Formula; Space group; System; experiment; Functional; Atomic volume [Å3/atom]
In₄Al₂N₃As₃; Pmm2, orthorhombic; -; -; PBEsol; 19
Mg4GeSnO8; P3m1; -; -; PBE; 12
AuTe2I; Pmma; -; volume 30.24 Å³/atom (diffraction); PBE; 32
Zn₂SeTe; P3m1, trigonal; +1.5% biaxial strain parallel to (112̄0); -; PBE; 27